First-principles data

Q: What does DFT-r2SCAN give for the (021) surface of Sc17Ti4Ta4C21 [P-1]?
A: The E_surf is 2.08 J/m2.

Task: estimate the r²SCAN+rVV10 result for La32RuBi15Sb15Te [#221].
Answer: decomposition energy ΔEd (compound minus competing phases) 28 meV/atom and DOS at the Fermi level 0.05 per eV per atom

Task: estimate the DFT-r2SCAN result for a (117)-oriented surface of NiPd4Pt8Al [#38] (remark: on the second side of (117), with the saddle 0.21 eV below the gas).
Answer: ΔE‡_diss from H2O(g) (r²SCAN) 0.00 eV

Task: estimate the DFT-r2SCAN result for BaLa5Sb6 [C2/m].
Answer: average vacancy-set energy 1.75 eV

Task: estimate the DFT-HSE06 result for SiC [P63].
Answer: calculated smallest valence-to-conduction band separation at the same k-point 3.38 eV, volumetric mass density 3.20 g cm⁻³ and decomposition energy ΔEd (compound minus competing phases) 39 meV/atom
Measurements on SiC (3C, F-43m) find a smallest direct gap of 6.0 eV (298 K). Measurements on SiC (hexagonal, P63mc) find a density of 3.2 g/cm³ (300 K).

Task: estimate the DFT-r2SCAN result for a (021)-oriented surface of Tl8HfMo6O24 [#12] (remark: perhaps lowered by a distortion).
Answer: E_surf 0.18 J/m2

Q: What does DFT-HSE06 give for Ca4Ge2S3 [#164]?
A: The calculated smallest valence-to-conduction band separation at the same k-point is 1.19 eV and the bandgap calculated with spin–orbit coupling (SOC) is 0.80 eV.

Task: estimate the r²SCAN+D4 result for TeSe4 [#9].
Answer: magnetic moment 0.00 μB per atom

Task: estimate the DFT-r2SCAN result for a (0001)-oriented surface of Ti3B8O6N8 [#147].
Answer: ionization potential (IP) 6.10 eV

Q: What does DFT-r2SCAN give for ScHf2Tl2N2 [#164]?
A: The volumetric mass density is 11.80 g cm⁻³, the decomposition energy ΔEd (compound minus competing phases) is 104 meV/atom, the cohesion energy is 5.51 eV atom⁻¹ and the DOS at the Fermi level is 0.28 per eV per atom.

Task: estimate the DFT-r2SCAN result for Y16HfN19 [#99].
Answer: calculated bandgap 0.00 eV

Q: What does r²SCAN+rVV10 give for Li7Ni8CuBi8 [#225]?
A: The magnetic moment is 0.00 μB per atom.

Task: estimate the DFT-r2SCAN result for C15 TaCr2.
Answer: V/N 13.7 Å³/atom
When TaCr2 (P63/mmc) is measured, the volume is 14.11 Å³/atom (diffraction).

Q: What does DFT-r2SCAN give for gadolinium oxyhydride [#129]?
A: The volumetric mass density is 7.00 g cm⁻³, the decomposition energy ΔEd (compound minus competing phases) is 39 meV/atom and the cohesion energy is 5.44 eV atom⁻¹.

Task: estimate the DFT-r2SCAN result for YNi5Si2 [Immm].
Answer: heat of formation -0.59 eV atom⁻¹

Task: estimate the DFT-HSE06 result for RbCdBO3 [#198].
Answer: calculated smallest valence-to-conduction band separation at the same k-point 3.55 eV

Q: What does r²SCAN+rVV10 give for Pb2AcBr2F5 [#12]?
A: The mean specific surface energy of the Wulff polyhedron is 0.36 J/m2, the dominant facet family's share of the equilibrium crystal shape (ECS) area is 54 %, the flatness of the Wulff polyhedron is 2.55, the elongation of the Wulff shape is 1.06, the sphericity (Wulff construction) is 0.79 and the formation energy of a 5-nanometer particle is -2.878 eV atom⁻¹.

Q: What does r²SCAN+rVV10 give for Ru4Ir6Sb11Te9 [#1]?
A: The volumetric mass density is 10.04 g cm⁻³, the decomposition energy ΔEd (compound minus competing phases) is 65 meV/atom, the cohesion energy is 4.57 eV atom⁻¹ and the DOS at the Fermi level is 0.15 per eV per atom.

Task: estimate the DFT-HSE06 result for Sr2Ca3V3O13 [#2].
Answer: calculated bandgap 3.96 eV

Q: What does DFT-r2SCAN give for Al2MoO6 [#136]?
A: The heat of formation is -2.71 eV atom⁻¹.

Task: estimate the DFT-r2SCAN result for the (001) surface of TaNi5Be2 [P4/nmm] (no spin).
Answer: E_surf 2.68 J/m2

Task: estimate the DFT-r2SCAN result for SrIr2B2 [#70].
Answer: volumetric mass density 10.72 g cm⁻³, decomposition energy ΔEd (compound minus competing phases) -97 meV/atom, cohesion energy 6.41 eV atom⁻¹ and DOS at the Fermi level 0.17 per eV per atom

Task: estimate the DFT-r2SCAN result for calcium tetrafluoroborate [#142].
Answer: V/N 13.4 Å³/atom
As measured, Ca(BF4)2 (Pbca) has a volume of 12.56 Å³/atom (diffraction).

Q: What does DFT-r2SCAN give for Ta3Fe2Ru2 [I4/mmm]?
A: The rigidity modulus is 70 GPa and the Young's modulus is 192 GPa.

Q: What does HSE06, as a correction to r²SCAN give for the (100) surface of KLiO [Cmce]?
A: The IP (HSE06, most stable facet) is 2.40 eV and the E_vac − EC (HSE06) is -1.60 eV.

Q: What does r²SCAN+rVV10 give for ScZr3C3 [P2/m]?
A: The V/N is 14.9 Å³/atom.

Q: What does r²SCAN+rVV10 give for CdI2-type germanium diiodide?
A: The bulk elastic modulus is 18 GPa.

Task: estimate the MS2 result for Ir5Si3 [#166].
Answer: magnetic moment 0.00 μB per atom

Q: What does r²SCAN+rVV10 give for a (011)-oriented surface of Ba40MoCBi15O15 [#8]?
A: The E_surf is 0.49 J/m2.

Task: estimate the DFT-r2SCAN result for a (001)-oriented surface of Zr3Ge4SbTe [#38] (remark: on the first side of (001), next to Te and Zr).
Answer: ΔE‡_diss from H2(g) (r²SCAN) 1.92 eV and r²SCAN transition state energy for dissociative chemisorption of H2 1.92 eV

Q: What does HSE06+D3 give for GeSi5 [#36]?
A: The V/N is 19.9 Å³/atom.

Task: estimate the DFT-r2SCAN result for GdGaAl34N36 [#156].
Answer: heat of formation -1.57 eV atom⁻¹